Computed values

GGA-PBEsol gives tetragonal MgAg2GeSe4 (No. 82) a unit-cell parameter a of 5.928 Å, a unit-cell edge length c of 11.48 Å, a calculated density of 5.175 g/cc, a ⟨dNN⟩ of 2.466 Å and a minimum interatomic distance of 2.389 Å.
r²SCAN gives tetragonal InGa4BAs6 (No. 115) a unit-cell parameter a of 3.934 Å and a unit-cell edge length c of 17.05 Å.
HSE predicts that a sulfur-on-selenium substitution (3-fold site) in orthorhombic Sr2GeSe4 (No. 40) (1 out of 16) has a unit-cell parameter a of 10.37 Å, a cell parameter along the b axis of 10.69 Å, a unit-cell edge length c of 7.439 Å, a mean distance between the dopant and the closest atom of 2.225 Å and a change in cell volume per atom of -0.361 %.
HSE gives monoclinic SrBiO2Cl (No. 11) a unit-cell parameter a of 6.863 Å, a cell parameter along the b axis of 4.237 Å and a unit-cell edge length c of 7.890 Å.
GGA-PBEsol predicts that LiGdO2 (Pnma) has a unit-cell parameter a of 11.28 Å, a cell parameter along the b axis of 3.407 Å, a unit-cell edge length c of 5.293 Å, a calculated density of 6.404 g/cc, a ⟨dNN⟩ of 1.989 Å and a minimum interatomic distance of 1.901 Å. Measurements on it find a = 11.34, b = 3.448, c = 5.326 Å (diffraction, on the paper's own axes).
r²SCAN gives orthorhombic MnAlGe (No. 62) a unit-cell parameter a of 6.182 Å, a cell parameter along the b axis of 3.109 Å and a unit-cell edge length c of 7.998 Å.
r²SCAN gives a magnesium-on-indium substitution in rhombohedral La3RuIn (No. 161) (1 out of 6) a unit-cell parameter a of 8.224 Å, a unit-cell edge length c of 15.68 Å, a mean distance between the dopant and the closest atom of 2.984 Å and a change in cell volume per atom of 0.438 %.
r²SCAN predicts that a lead-on-indium substitution in triclinic InGa2As3 (No. 1) (1 out of 6) has a unit-cell parameter a of 5.846 Å, a cell parameter along the b axis of 7.134 Å, a unit-cell edge length c of 8.266 Å, a ⟨d⟩ from the doped site to its 4 NNs of 2.756 Å and a change in cell volume per atom of 1.594 %.